Relaxed structures from a DFT study of Au on Y's site in Y3Al5O12 (Ia-3d)

They can include metastable forms and reference structures, such as a clean host or a free molecule. Learned potentials proposed many of the starting structures, and made any amorphous part.

A periodic cell (Al20AuO48Y11), relaxed in r2SCAN:
80
Lattice="6.0052 6.0052 -6.0052 6.0052 6.0052 6.0052 6.0052 -6.0052 -6.0052" pbc="T T T"
O 11.786 0.658 -10.175
Al 10.58 0.008 -9.031
Al 9.02 2.991 -9.01
O 13.226 2.63 -8.622
O 9.425 1.191 -8.414
Al 11.984 3.053 -7.49
O 8.417 3.325 -7.243
O 7.791 -0.379 -6.624
O 6.594 -4.197 -6.392
O 11.415 1.788 -6.391
O 12.603 4.236 -6.335
Al 9.027 4.483 -6.053
Al 9.022 -1.511 -6.034
Y 9.013 1.492 -6.012
Y 15.021 4.511 -6.003
Al 11.997 6.001 -5.996
O 6.599 1.767 -5.685
O 7.798 5.622 -5.642
O 10.261 -0.382 -5.481
O 13.795 6.375 -5.386
O 8.432 -2.636 -4.809
O 14.424 2.675 -4.773
O 9.612 3.38 -4.798
Y 6.041 -2.967 -4.498
Al 5.989 2.957 -4.528
Y 12.005 3.006 -4.502
O 6.393 -0.601 -4.223
O 12.344 0.634 -4.178
O 11.596 5.406 -4.199
O 8.682 1.174 -3.646
O 15.432 4.811 -3.605
O 9.177 7.114 -3.622
O 4.769 2.373 -3.386
O 7.219 3.366 -3.389
O 13.229 8.392 -3.384
Al 8.969 -2.962 -2.983
Y 4.505 -0.001 -3.006
Al 7.52 0.004 -3.008
Y 10.511 0.008 -2.998
Al 3.018 3.015 -3.008
Al 8.966 2.979 -3.023
Al 10.441 5.983 -2.998
Y 13.515 6.006 -3.005
Au 7.506 6.091 -2.913
O 4.769 -2.378 -2.634
O 10.765 2.458 -2.628
O 13.229 3.624 -2.636
O 8.678 -1.173 -2.371
O 2.62 1.218 -2.405
O 9.239 4.836 -2.347
O 5.837 5.387 -1.893
O 6.391 0.6 -1.788
O 11.597 6.601 -1.815
Y 6.051 2.953 -1.527
Al 12.001 3.029 -1.504
Y 12.007 9.002 -1.513
O 8.421 2.617 -1.196
O 3.642 3.388 -1.248
O 9.607 8.626 -1.216
O 4.241 -0.381 -0.632
O 10.258 0.377 -0.545
O 11.384 4.24 -0.383
O 7.798 6.393 -0.379
Y 2.959 1.477 -0.051
Al 0.046 -0.019 -0.024
Al 9.02 1.499 0.025
Y 8.975 4.51 0.034
Al 6.047 6.027 0.037
Al 12.001 6.006 -0.014
Al 9.037 7.527 0.048
O 5.368 1.756 0.383
O 6.585 4.2 0.364
O 11.409 10.217 0.375
O 10.246 6.376 0.622
O 9.637 2.621 1.235
Al 5.993 2.976 1.489
O 8.623 4.787 2.4
O 4.755 3.53 2.618
Al 7.497 6.003 3.005
O 6.334 5.366 4.174

A periodic cell (Al20AuO48Y11, charge +2, atomic moments summing to 1.8 μB), relaxed in r2SCAN with forces of up to 0.13 eV/Å left:
80
Lattice="6.0052 6.0052 -6.0052 6.0052 6.0052 6.0052 6.0052 -6.0052 -6.0052" pbc="T T T"
O 11.825 0.662 -10.107
Al 10.555 -0.001 -9.011
Al 9.026 2.986 -9.005
O 13.254 2.507 -8.597
O 9.422 1.194 -8.397
Al 11.976 3.014 -7.479
O 8.423 3.345 -7.229
O 7.782 -0.372 -6.617
O 6.595 -4.214 -6.372
O 11.399 1.763 -6.384
O 12.593 4.223 -6.355
Al 9.007 -1.504 -6.022
Y 9 1.492 -6.012
Al 9.042 4.473 -6.024
Y 15.004 4.512 -6.004
Al 11.996 5.999 -5.995
O 6.588 1.781 -5.662
O 10.247 -0.381 -5.452
O 7.762 5.592 -5.521
O 13.787 6.376 -5.399
O 8.424 -2.638 -4.794
O 14.429 2.658 -4.787
O 9.621 3.381 -4.771
Y 6.036 -2.944 -4.511
Al 5.969 2.99 -4.538
Y 12.023 3.007 -4.499
O 6.381 -0.606 -4.229
O 12.383 0.605 -4.204
O 11.602 5.393 -4.2
O 9.194 7.1 -3.668
O 8.648 1.197 -3.621
O 15.427 4.81 -3.619
O 4.797 2.39 -3.373
O 7.248 3.497 -3.419
O 13.239 8.396 -3.377
Al 9 -2.964 -2.994
Y 4.509 -0.002 -3.005
Al 7.498 -0.001 -3.005
Y 10.505 0 -3.005
Al 3.021 3.018 -3.011
Al 9 2.964 -3.017
Au 7.506 6.004 -3.007
Al 10.466 6.004 -3.006
Y 13.518 6.004 -3.006
O 4.797 -2.392 -2.637
O 10.775 2.446 -2.628
O 13.238 3.613 -2.634
O 8.65 -1.197 -2.39
O 2.636 1.225 -2.404
O 9.196 4.907 -2.343
O 5.82 5.341 -1.909
O 6.38 0.605 -1.782
O 11.602 6.616 -1.812
Y 6.036 2.942 -1.498
Al 12.015 3.016 -1.503
Y 12.022 9.002 -1.515
O 8.423 2.637 -1.217
O 3.644 3.398 -1.237
O 9.62 8.628 -1.24
O 4.211 -0.366 -0.617
O 10.247 0.38 -0.559
O 7.763 6.416 -0.492
O 11.372 4.236 -0.4
Y 2.973 1.508 -0.064
Al 9.006 1.503 0.011
Al 6.014 6.011 0.035
Al 11.995 6.009 -0.017
Al 9.041 7.536 0.013
Y 8.979 4.496 0.059
O 5.367 1.767 0.394
O 6.595 4.212 0.362
O 11.399 10.245 0.371
O 10.216 6.371 0.611
O 9.65 2.605 1.231
Al 6.009 2.987 1.497
O 8.64 4.778 2.398
O 4.77 3.558 2.622
Al 7.525 6.005 3
O 6.378 5.398 4.199
Al 6.013 5.998 5.965

A periodic cell (Al20AuO48Y11, charge -2), relaxed in r2SCAN with forces of up to 0.18 eV/Å left:
80
Lattice="6.0052 6.0052 -6.0052 6.0052 6.0052 6.0052 6.0052 -6.0052 -6.0052" pbc="T T T"
O 11.516 0.665 -10.307
Al 10.557 0.004 -9.003
O 13.252 2.6 -8.618
O 9.386 1.222 -8.415
Al 12.015 3.036 -7.491
O 8.417 3.345 -7.225
O 7.813 -0.367 -6.615
O 6.62 -4.207 -6.388
O 11.403 1.808 -6.371
O 12.616 4.233 -6.337
Al 9.029 -1.502 -6.012
Al 6.014 -0.009 -6.001
Y 9.018 1.494 -6.003
Al 9.018 4.499 -6.027
Y 15.027 4.518 -5.996
Al 6.013 6.009 -5.996
O 6.61 1.779 -5.661
O 7.781 5.623 -5.583
O 10.221 -0.366 -5.368
O 13.818 6.379 -5.385
O 8.408 -2.608 -4.791
O 14.422 2.668 -4.774
O 9.633 3.377 -4.802
Y 6.032 -3.054 -4.478
Al 6.007 2.976 -4.507
Y 12.014 3.011 -4.485
O 6.39 -0.581 -4.208
O 12.357 0.628 -4.191
O 11.646 5.423 -4.214
O 9.517 7.316 -3.659
O 8.679 1.195 -3.623
O 15.39 4.792 -3.585
O 4.778 2.398 -3.372
O 7.245 3.411 -3.383
O 13.219 8.397 -3.367
Y 4.509 0.004 -2.997
Al 7.53 0.004 -2.997
Y 10.52 0.003 -2.996
Al 3.007 3.007 -2.983
Al 9.015 3.009 -2.997
Au 7.51 6.005 -2.979
Al 10.472 6.01 -2.997
Y 13.52 6.009 -2.996
Al 9.017 9.009 -2.997
O 4.78 -2.392 -2.621
O 10.812 2.377 -2.627
O 13.219 3.622 -2.626
O 8.678 -1.185 -2.37
O 2.631 1.215 -2.413
O 9.517 4.703 -2.337
O 6.391 0.588 -1.786
O 11.646 6.598 -1.781
O 5.503 5.347 -1.687
Al 12.005 3.017 -1.49
Y 6.032 3.061 -1.52
Y 12.013 9.011 -1.505
O 8.409 2.617 -1.203
O 3.584 3.337 -1.2
O 9.633 8.64 -1.193
O 4.243 -0.374 -0.603
O 10.221 0.374 -0.622
O 7.783 6.396 -0.408
O 11.442 4.214 -0.328
Y 8.997 4.531 -0.051
Al 6.014 0.017 0.007
Al 9.028 1.511 0.018
Al 6.012 6.009 0.006
Al 9.022 7.521 0.035
Y 2.987 1.477 0.063
O 5.437 1.8 0.338
O 6.622 4.215 0.394
O 11.402 10.21 0.379
O 10.248 6.384 0.615
O 9.59 2.675 1.213
Al 6.001 2.996 1.501
O 8.636 4.798 2.426
O 4.808 3.636 2.638
Al 9.013 3.007 2.996
Al 7.496 6.009 3.009
O 6.351 5.384 4.201

A periodic cell (Al20AuO48Y11, charge -1, atomic moments summing to 1 μB), relaxed in r2SCAN with forces of up to 0.12 eV/Å left:
80
Lattice="6.0052 6.0052 -6.0052 6.0052 6.0052 6.0052 6.0052 -6.0052 -6.0052" pbc="T T T"
O 11.643 0.653 -10.255
Al 10.563 0.004 -9.024
O 13.231 2.618 -8.627
O 9.399 1.202 -8.417
Al 11.995 3.045 -7.496
O 8.415 3.333 -7.238
O 7.799 -0.374 -6.623
O 6.608 -4.206 -6.398
O 11.405 1.8 -6.385
O 12.605 4.234 -6.341
Al 9.02 -1.509 -6.025
Y 9.011 1.492 -6.011
Al 9.017 4.491 -6.043
Y 15.018 4.509 -6.006
Al 6.027 5.994 -6.011
O 6.602 1.771 -5.676
O 7.784 5.621 -5.614
O 10.242 -0.375 -5.441
O 13.803 6.374 -5.39
O 8.417 -2.627 -4.807
O 14.422 2.669 -4.776
O 9.623 3.376 -4.809
Y 6.029 -3.016 -4.493
Al 6 2.967 -4.519
Y 12.01 3.005 -4.499
O 6.391 -0.596 -4.216
O 12.34 0.628 -4.188
O 11.62 5.411 -4.21
O 8.682 1.182 -3.639
O 15.405 4.8 -3.599
O 9.32 7.201 -3.629
O 4.772 2.382 -3.385
O 7.232 3.396 -3.388
O 13.222 8.392 -3.379
Al 8.987 -2.991 -2.994
Y 4.503 -0.003 -3.009
Al 7.526 0.001 -3.006
Y 10.511 0.004 -3
Al 3.012 3.008 -3
Al 8.99 2.999 -3.016
Al 10.459 5.991 -3
Y 13.512 6.003 -3.005
Au 7.509 6.075 -2.934
O 4.768 -2.386 -2.631
O 10.788 2.415 -2.634
O 13.223 3.62 -2.635
O 8.681 -1.184 -2.376
O 2.621 1.212 -2.409
O 9.378 4.76 -2.351
O 6.389 0.595 -1.793
O 5.695 5.381 -1.808
O 11.622 6.599 -1.803
Y 6.04 3.006 -1.532
Al 12.002 3.018 -1.502
Y 12.009 9.005 -1.511
O 8.408 2.613 -1.205
O 3.613 3.366 -1.229
O 9.616 8.63 -1.205
O 4.24 -0.382 -0.624
O 10.234 0.37 -0.589
O 11.413 4.223 -0.36
O 7.789 6.389 -0.389
Al 5.999 0.004 0.003
Y 2.97 1.471 0
Al 9.019 1.502 0.013
Y 8.988 4.522 -0.016
Al 6.029 6.016 0.01
Al 12.009 5.998 -0.007
Al 9.027 7.519 0.04
O 5.397 1.775 0.36
O 6.6 4.203 0.373
O 11.399 10.207 0.371
O 10.25 6.38 0.615
O 9.608 2.644 1.218
Al 5.996 2.985 1.491
O 8.625 4.792 2.404
O 4.774 3.568 2.625
Al 9.012 2.998 2.994
Al 7.49 6.004 3.001
O 6.335 5.372 4.182

A periodic cell (Al20AuO48Y11, charge +1, atomic moments summing to 0.9 μB), relaxed in r2SCAN:
80
Lattice="6.0052 6.0052 -6.0052 6.0052 6.0052 6.0052 6.0052 -6.0052 -6.0052" pbc="T T T"
O 11.834 0.654 -10.113
Al 10.566 -0.002 -9.012
Al 9.024 2.989 -9.006
O 13.239 2.572 -8.609
O 9.424 1.191 -8.406
Al 11.987 3.035 -7.486
O 8.421 3.337 -7.236
O 7.786 -0.375 -6.624
O 6.593 -4.207 -6.376
O 11.409 1.777 -6.388
O 12.598 4.233 -6.343
Al 9.015 -1.505 -6.031
Y 9.007 1.491 -6.013
Al 9.035 4.479 -6.039
Y 15.01 4.513 -6.001
Al 11.996 6.002 -5.996
O 6.592 1.772 -5.675
O 7.779 5.6 -5.562
O 10.257 -0.381 -5.472
O 13.791 6.379 -5.392
O 8.429 -2.632 -4.803
O 14.425 2.665 -4.78
O 9.613 3.384 -4.782
Y 6.045 -2.947 -4.494
Al 5.981 2.967 -4.53
Y 12.015 3.01 -4.5
O 6.386 -0.604 -4.227
O 12.364 0.621 -4.191
O 11.597 5.399 -4.2
O 9.186 7.102 -3.661
O 8.666 1.181 -3.636
O 15.429 4.81 -3.611
O 4.782 2.378 -3.377
O 7.234 3.431 -3.407
O 13.235 8.393 -3.378
Al 8.975 -2.957 -2.986
Y 4.508 -0.002 -3.006
Al 7.509 0 -3.006
Y 10.509 0.002 -3.003
Al 3.019 3.014 -3.01
Al 8.976 2.961 -3.024
Au 7.511 6.006 -3.004
Al 10.456 6.003 -3.007
Y 13.513 6.004 -3.006
O 4.783 -2.382 -2.632
O 10.766 2.461 -2.626
O 13.235 3.616 -2.633
O 8.667 -1.179 -2.376
O 2.627 1.219 -2.4
O 9.188 4.9 -2.354
O 5.83 5.345 -1.91
O 6.386 0.604 -1.785
O 11.597 6.609 -1.813
Y 6.045 2.947 -1.514
Al 12.008 3.022 -1.501
Y 12.013 9 -1.513
O 8.427 2.631 -1.206
O 3.643 3.392 -1.242
O 9.612 8.628 -1.229
O 4.223 -0.37 -0.624
O 10.256 0.38 -0.54
O 7.779 6.408 -0.452
O 11.372 4.24 -0.394
Y 2.968 1.496 -0.056
Al 9.014 1.504 0.02
Al 6.036 6.021 0.036
Al 11.996 6.007 -0.016
Al 9.034 7.53 0.026
Y 8.972 4.508 0.052
O 5.367 1.764 0.389
O 6.591 4.207 0.366
O 11.408 10.231 0.379
O 10.228 6.374 0.616
O 9.649 2.611 1.236
Al 6.002 2.981 1.496
O 8.632 4.783 2.395
O 4.759 3.542 2.62
Al 7.511 6.004 3.001
O 6.358 5.382 4.188
Al 6.036 5.989 5.969

A periodic cell (Al20AuO48Y11, charge +1, atomic moments summing to 0.9 μB), relaxed in r2SCAN with forces of up to 0.14 eV/Å left:
80
Lattice="6.0052 6.0052 -6.0052 6.0052 6.0052 6.0052 6.0052 -6.0052 -6.0052" pbc="T T T"
O 11.697 0.681 -10.252
Al 10.581 0.033 -9.053
Al 9.026 -2.982 -9.009
Al 9.014 2.994 -9.01
O 13.216 2.461 -8.601
O 9.419 1.203 -8.411
Al 11.952 3.037 -7.477
O 8.415 3.349 -7.237
O 7.786 -0.383 -6.614
O 6.605 -4.192 -6.411
O 11.398 1.787 -6.368
O 12.605 4.231 -6.366
Al 9.008 -1.514 -6.016
Al 12.005 0.022 -5.96
Y 8.997 1.497 -6.009
Al 9.014 4.493 -6.027
Y 15.024 4.521 -5.993
O 6.59 1.774 -5.676
O 10.245 -0.383 -5.46
O 7.796 5.64 -5.542
O 13.793 6.373 -5.391
O 8.418 -2.651 -4.786
O 14.421 2.67 -4.776
O 9.608 3.377 -4.794
Y 6.006 -2.986 -4.54
Al 5.987 2.98 -4.526
Y 12.002 3.023 -4.503
O 6.379 -0.611 -4.229
O 12.38 0.615 -4.204
O 11.601 5.398 -4.21
O 8.671 1.176 -3.635
O 15.439 4.813 -3.596
O 9.238 7.168 -3.535
O 4.768 2.378 -3.391
O 7.21 3.42 -3.383
O 13.231 8.404 -3.387
Al 9.011 -2.943 -2.989
Y 4.508 0.003 -3.006
Al 7.502 0.008 -3.018
Y 10.508 0.012 -2.988
Al 8.953 2.977 -3.035
Al 10.474 5.963 -2.988
Y 13.525 6.009 -3.004
O 4.79 -2.39 -2.652
Au 7.576 6.288 -2.739
O 10.765 2.458 -2.641
O 13.233 3.63 -2.645
O 8.63 -1.206 -2.393
O 2.628 1.225 -2.397
O 9.228 4.83 -2.377
O 5.857 5.501 -1.88
O 6.385 0.612 -1.789
O 11.608 6.595 -1.806
Y 6.051 2.96 -1.54
Al 12.007 3.028 -1.522
Y 12.025 9.015 -1.511
O 8.415 2.625 -1.205
O 3.647 3.4 -1.237
O 9.611 8.649 -1.221
O 4.229 -0.377 -0.626
O 10.236 0.376 -0.597
O 7.793 6.447 -0.475
O 11.37 4.232 -0.397
Y 2.964 1.484 -0.061
Al 0.031 -0.005 -0.006
Al 5.992 0.004 0.002
Al 9.011 1.496 0.007
Y 8.987 4.486 0.038
Al 12.006 6.004 -0.014
Al 9.077 7.557 0.051
O 6.594 4.228 0.345
O 5.368 1.77 0.39
O 11.402 10.226 0.366
O 10.227 6.363 0.612
O 9.622 2.628 1.219
Al 6.005 2.998 1.483
O 8.632 4.789 2.392
O 4.774 3.573 2.618
Al 7.512 6.005 3.012
O 6.36 5.389 4.195

A periodic cell (Al40AuO96Y23), relaxed in r2SCAN with forces of up to 0.12 eV/Å left:
160
Lattice="0 0 -12.0104 0 12.0104 0 12.0104 0 0" pbc="T T T"
Al 9.002 1.497 -11.999
Y 9.009 4.499 -12.007
Y 3.003 7.493 -12.008
Y 9.014 10.508 -12.007
Al 5.991 12.005 -12.009
O 0.594 7.776 -11.68
O 5.374 1.769 -11.617
O 6.606 4.206 -11.63
O 11.402 10.219 -11.635
O 1.784 11.62 -11.623
O 7.78 0.364 -11.395
O 4.231 5.621 -11.404
O 10.217 6.372 -11.405
O 9.62 2.62 -10.787
O 2.416 3.362 -10.795
O 8.402 8.645 -10.796
O 3.61 9.384 -10.8
Y 0.032 3.024 -10.497
Al 6.004 2.983 -10.504
Y 5.998 9.013 -10.512
Al 11.995 8.97 -10.529
O 11.763 0.657 -10.186
O 0.377 5.409 -10.225
O 6.375 6.62 -10.219
O 5.596 11.407 -10.205
O 3.177 1.107 -9.617
O 8.632 4.791 -9.619
O 2.675 7.184 -9.632
O 9.416 10.814 -9.612
O 7.229 2.388 -9.371
O 4.764 3.533 -9.372
O 10.774 8.384 -9.388
O 1.217 9.396 -9.399
Y 7.506 0.001 -9.008
Al 10.571 0.01 -9.034
Al 2.959 3.048 -8.979
Al 9.016 3.003 -9.008
Al 1.511 6.009 -9.01
Y 4.514 6.012 -9.006
Al 7.508 6.007 -9.007
Y 10.508 6.008 -9.011
Al 2.961 8.983 -9.029
Al 9.021 9.01 -9.014
Al 4.44 11.985 -8.998
Au 1.501 0.096 -8.912
O 1.212 2.609 -8.612
O 10.771 3.628 -8.635
O 4.775 8.452 -8.64
O 7.232 9.624 -8.645
O 9.417 1.197 -8.407
O 2.669 4.828 -8.383
O 8.632 7.224 -8.396
O 3.249 10.832 -8.351
O 11.834 11.402 -7.902
O 5.594 0.601 -7.811
O 6.375 5.387 -7.798
O 0.376 6.602 -7.793
Y 6 2.992 -7.505
Al 11.982 3.051 -7.486
Y 0.052 8.981 -7.537
Al 6.01 9.02 -7.511
O 3.602 2.625 -7.216
O 8.402 3.366 -7.223
O 2.411 8.629 -7.208
O 9.637 9.402 -7.239
O 10.219 5.639 -6.614
O 4.232 6.381 -6.605
O 7.783 11.648 -6.621
O 1.789 0.396 -6.401
O 11.41 1.793 -6.384
O 6.611 7.799 -6.384
O 5.391 10.233 -6.389
O 0.593 4.238 -6.34
Al 0.043 0.029 -5.961
Al 5.996 0.001 -6.006
Al 3.029 1.522 -5.957
Y 9.012 1.504 -6.017
Y 3.003 4.516 -6
Al 9.006 4.506 -6.01
Al 6.008 6.006 -6.005
Al 12.008 6.01 -5.996
Al 3.018 7.509 -5.993
Y 9.016 7.514 -6.014
Y 2.969 10.521 -5.985
Al 9.007 10.515 -6.025
O 6.609 1.786 -5.643
O 5.404 4.214 -5.637
O 11.402 7.786 -5.646
O 0.585 10.223 -5.646
O 10.248 11.647 -5.476
O 4.24 0.374 -5.381
O 7.792 5.639 -5.408
O 1.794 6.382 -5.395
O 2.408 2.668 -4.77
O 9.608 3.371 -4.795
O 3.615 8.645 -4.781
O 8.406 9.389 -4.803
Al 6.006 2.998 -4.503
Y 12.009 3.009 -4.492
Y 6.003 9.012 -4.51
Al 11.996 9.005 -4.517
O 0.333 0.625 -4.181
O 11.636 5.404 -4.213
O 5.641 6.611 -4.217
O 6.38 11.399 -4.218
O 8.637 1.211 -3.621
O 3.375 4.795 -3.604
O 9.371 7.222 -3.613
O 2.625 10.793 -3.6
O 4.793 2.394 -3.37
O 7.219 3.601 -3.369
O 1.208 8.403 -3.388
O 10.781 9.614 -3.387
Al 7.503 0.002 -3.002
Y 10.498 0.002 -2.997
Al 3.004 3.012 -2.999
Al 9.003 3.004 -3.002
Y 1.501 6.005 -3.004
Al 4.509 6.004 -3.001
Y 7.506 6.005 -3.003
Al 10.503 6.008 -3.004
Al 3.004 8.998 -3.004
Al 9.007 9.009 -3.008
Al 1.491 12.009 -2.999
Y 4.504 12.008 -3
O 10.779 2.404 -2.627
O 1.207 3.613 -2.627
O 7.222 8.41 -2.638
O 4.795 9.614 -2.636
O 2.625 1.216 -2.406
O 9.37 4.792 -2.398
O 3.373 7.213 -2.402
O 8.637 10.801 -2.389
O 6.379 0.613 -1.785
O 5.641 5.396 -1.787
O 11.639 6.607 -1.795
O 0.327 11.387 -1.825
Y 5.996 2.995 -1.494
Al 11.994 3.015 -1.5
Y -0.001 9.011 -1.515
Al 6.007 9.009 -1.502
O 8.401 2.624 -1.21
O 3.61 3.363 -1.223
O 9.608 8.639 -1.217
O 2.407 9.339 -1.233
O 10.237 0.369 -0.556
O 1.794 5.62 -0.605
O 7.79 6.371 -0.599
O 4.238 11.63 -0.625
O 0.59 1.801 -0.38
O 11.397 4.227 -0.364
O 5.404 7.792 -0.37
O 6.609 10.223 -0.363
Y 2.95 1.471 -0.028
Al 3.016 4.492 -0.003
Al 6.005 6.001 0.001
Al 12.008 6.005 -0.01
Al 9.006 7.506 0.001
Al 3.016 10.489 -0.038
Al 0.04 11.99 -0.026

A periodic cell (Al40AuO96Y23, charge +2, atomic moments summing to 1.8 μB), relaxed in r2SCAN:
160
Lattice="0 0 -12.0104 0 12.0104 0 12.0104 0 0" pbc="T T T"
Al 8.992 1.501 -11.99
Al 3.011 4.501 -12.004
Al 5.991 12.007 -12.009
O 0.597 7.786 -11.658
O 5.365 1.769 -11.616
O 6.607 4.209 -11.63
O 11.402 10.241 -11.633
O 1.755 11.591 -11.506
O 7.774 0.364 -11.393
O 4.221 5.628 -11.384
O 10.223 6.372 -11.405
O 9.644 2.609 -10.778
O 2.41 3.356 -10.787
O 8.414 8.645 -10.796
O 3.607 9.385 -10.777
Al 6.017 2.982 -10.509
Y 0.025 3.062 -10.513
Y 6.018 8.999 -10.516
Al 11.976 8.989 -10.544
O 0.373 5.4 -10.225
O 6.371 6.621 -10.212
O 5.591 11.399 -10.206
O 11.818 0.659 -10.105
O 3.191 1.097 -9.667
O 8.643 4.786 -9.614
O 2.634 7.214 -9.611
O 9.417 10.812 -9.62
O 7.235 2.385 -9.372
O 4.772 3.533 -9.379
O 10.803 8.397 -9.376
O 1.243 9.514 -9.427
Au 1.5 -0.001 -9.008
Al 4.464 0 -9.008
Y 7.504 0 -9.008
Al 10.545 0 -9.008
Al 2.997 3.042 -8.994
Al 9.018 3.001 -9.005
Al 1.494 6.005 -9.008
Y 4.519 6.005 -9.008
Al 7.514 6.005 -9.008
Y 10.504 6.006 -9.007
Al 2.997 8.969 -9.021
Al 9.018 9.01 -9.011
O 1.244 2.496 -8.589
O 10.804 3.614 -8.64
O 4.772 8.477 -8.636
O 7.235 9.625 -8.644
O 9.417 1.199 -8.397
O 2.634 4.797 -8.404
O 8.643 7.225 -8.401
O 3.191 10.913 -8.348
O 11.818 11.353 -7.911
O 5.592 0.611 -7.809
O 6.371 5.39 -7.804
O 0.374 6.611 -7.791
Y 6.019 3.011 -7.499
Al 11.976 3.022 -7.472
Y 0.025 8.949 -7.503
Al 6.017 9.028 -7.507
O 3.607 2.626 -7.239
O 8.414 3.365 -7.219
O 2.41 8.654 -7.228
O 9.645 9.402 -7.238
O 10.224 5.638 -6.61
O 4.221 6.382 -6.631
O 7.774 11.647 -6.623
O 1.755 0.419 -6.512
O 11.402 1.77 -6.382
O 0.597 4.225 -6.358
O 6.607 7.802 -6.385
O 5.364 10.241 -6.399
Al 0.002 0.013 -5.967
Al 5.99 0.003 -6.007
Al 3.033 1.536 -5.987
Y 8.99 1.509 -5.997
Y 3.007 4.52 -5.988
Al 9.01 4.507 -6.001
Al 6.005 6.009 -6.005
Al 12.006 6.005 -5.995
Al 3.011 7.51 -6.011
Y 9.005 7.509 -6.005
Al 8.993 10.51 -6.026
Y 2.975 10.506 -5.946
O 0.589 10.231 -5.651
O 6.594 1.788 -5.642
O 5.392 4.22 -5.638
O 11.405 7.794 -5.638
O 10.237 11.64 -5.475
O 4.205 0.369 -5.393
O 7.789 5.639 -5.408
O 1.791 6.382 -5.408
O 2.401 2.65 -4.784
O 9.617 3.37 -4.787
O 3.604 8.64 -4.791
O 8.402 9.389 -4.799
Al 5.998 3.007 -4.501
Y 12.002 3.02 -4.488
Y 6.004 9.008 -4.507
Al 11.998 9.014 -4.507
O 0.366 0.604 -4.212
O 11.641 5.401 -4.214
O 5.634 6.614 -4.221
O 6.367 11.404 -4.223
O 8.638 1.204 -3.618
O 3.368 4.793 -3.607
O 9.375 7.223 -3.612
O 2.626 10.793 -3.607
O 4.785 2.397 -3.369
O 7.219 3.6 -3.369
O 1.207 8.41 -3.379
O 10.788 9.634 -3.38
Al 1.504 0 -3.003
Y 4.507 0 -3.002
Al 7.495 0 -3.003
Y 10.49 0.001 -3.002
Al 3.003 3.013 -3.003
Al 9.004 3.003 -2.999
Y 1.499 6.005 -3.003
Al 4.505 6.005 -3.003
Y 7.504 6.005 -3.003
Al 10.503 6.005 -3.003
Al 3.003 8.997 -3.003
Al 9.004 9.008 -3.007
O 10.788 2.377 -2.626
O 1.207 3.6 -2.627
O 7.219 8.411 -2.637
O 4.785 9.614 -2.636
O 2.626 1.217 -2.397
O 9.375 4.787 -2.394
O 3.368 7.217 -2.399
O 8.638 10.806 -2.387
O 6.367 0.607 -1.783
O 5.633 5.396 -1.784
O 11.641 6.609 -1.791
O 0.365 11.408 -1.794
Y 6.004 3.003 -1.499
Al 11.998 2.997 -1.498
Al 5.999 9.004 -1.504
Y 12.002 8.991 -1.517
O 8.402 2.622 -1.206
O 3.604 3.37 -1.214
O 9.617 8.64 -1.218
O 2.402 9.36 -1.222
O 1.792 5.629 -0.598
O 7.789 6.371 -0.598
O 4.206 11.642 -0.611
O 10.237 0.371 -0.531
O 0.589 1.78 -0.354
O 11.405 4.217 -0.368
O 5.392 7.79 -0.368
O 6.594 10.222 -0.363
Y 2.974 1.504 -0.059
Y 9.005 4.501 0
Al 6.005 6.002 -0.001
Al 12.005 6.006 -0.011
Y 3.007 7.491 -0.017
Al 9.009 7.503 -0.005
Al 3.033 10.475 -0.019
Y 8.991 10.502 -0.009
Al 0.002 11.997 -0.038
